1. MgSc2B6, (10-10) film, about 14 Å thick ({11-20} on the underlying hexagonal axes), with Zr for the outermost Sc: hybrid DFT (HSE06) calculated band gap 0.00 eV
2. SmPdP(11-20) surface in #194, film 8.3 angstroms in thickness: MACE-MPA-0 (machine-learned potential) surface energy γ 1.25 J/m^2
3. Ti3Ir2Pd in #123, neutral Ti-on-Pd antisite defect, pure-element reservoirs, 24-atom supercell: vdW-DF2 (remark: doubtful: it includes the strain energy of another functional's geometry) defect formation energy 1.43 eV
4. NbFe2In in Fm-3m: DFT (r2SCAN) a-axis length 6.088 Å, ρ 9.402 g cm⁻³, ⟨d_NN⟩ 2.636 Å, minimum distance between any two atoms 2.636 Å
5. Cu2CdSiS2Se2(1 1 0) surface in #42, film 8.3 angstroms in thickness: DFT (r2SCAN) EA 5.08 eV
6. delta2-MoN: DFT (PBEsol) DOS near E_F (about ±0.4 eV) 0.475 states/eV per atom
7. ordered In0.375Al0.625P0.125As0.875 in #160, neutral vacancy on the Al sublattice (site 5 of 5), 48-atom supercell: DFT (PBEsol) (remark: doubtful: it relaxed to a cell whose proportions differ from the given one's by over 8%) total magnetization of the cell 0.986 μB, maximum site-projected spin moment 0.156 μB
8. NaBa2Ni3O6 in #69, neutral vacancy on the Ba sublattice (8-fold site), 24-atom supercell: HISS total magnetization of the cell 4 μB
9. ordered Hf0.25Zr0.75Re2 in #156: vdW-DF-C09 (remark: doubtful: it includes the strain energy of another functional's geometry) excess enthalpy over a mechanical mixture of P63/mmc HfRe2 and P63/mmc ZrRe2 -0.085 meV/atom
10. Ti3V2N4(0 0 1) surface in #12, film 6.2 angstroms in thickness: DFT (LDA) DOS near E_F (about ±0.2 eV) 0.810 states/eV per atom
11. In4Ga2Te3Se3 in #156, neutral vacancy on the Se sublattice (site 1 of 3), pure-element reservoirs, 36-atom supercell: PET-OMat-S+D3(BJ) (machine-learned potential) defect formation energy 2.38 eV
12. IrGa2 in P-62m: DFT (PBEsol) volume 14.7 Å^3/atom; vs lab value: IrGa2 (Cmcm): volume = 15.32 Å³/atom (diffraction)
13. WMoGeSi3 in Cmcm, (010) surface, 7.9 Å film: r2SCAN+D3(BJ)+SOC electron work function 4.53 eV
14. SrNi4P2(0 0 1) surface in #136, film 3.5 angstroms in thickness: DFT (PBEsol) (remark: doubtful) DOS near E_F (about ±0.2 eV) 0.840 states/eV per atom
15. AuSn4Sb(1 1 0) surface in #15, film 11.4 angstroms in thickness: WC (remark: doubtful: it includes the strain energy of another functional's geometry) surface energy γ 0.43 J/m^2
16. TiV4W in #216, Nb-for-W substitution, 1/4 substitution: DFT (PBEsol) DOS near E_F (about ±0.4 eV) 1.368 states/eV per atom
17. Ga3NAsSb(0 1 0) surface in #44, film 7.8 angstroms in thickness: MS-PBEl (remark: doubtful: it includes the strain energy of another functional's geometry) surface energy γ 0.26 J/m^2
18. Rb2CdO2(0 1 0) surface in #60, film 9.5 angstroms in thickness: TASK ionization energy 2.48 eV
19. Hf2TaS4Se2 in #164, As-for-S substitution (site 2 of 2), 1/16 substitution: HSE06+D3(BJ) DOS near E_F (about ±0.4 eV) 0.203 states/eV per atom
20. ordered MoS0.5SeTe0.5 in #8, ultrathin sheet, 1L: HSE06+D3 (remark: doubtful) ionization energy 5.75 eV
21. TiNiAg(1 1 0) surface in #107, film 13.4 angstroms in thickness: DFT (r2SCAN) ⟨d_NN⟩ 2.497 Å, height difference between the highest and lowest nuclei in the film 11.26 Å, minimum distance between any two atoms 2.321 Å
22. Co2Ge in #62: DFT (PBEsol) volume 11.1 Å^3/atom
23. Te4O9 in #148: r2SCAN+rVV10 formation energy from the elements -1.10 eV per atom
24. CaMg2CdTe3Se in #71: DFT (PBEsol) ρ 5.210 g cm⁻³, ⟨d_NN⟩ 2.844 Å, a-axis length 5.885 Å, lattice parameter b 6.035 Å, lattice constant c 11.89 Å, mean Se–neighbor distance (6 nearest neighbors) 2.903 Å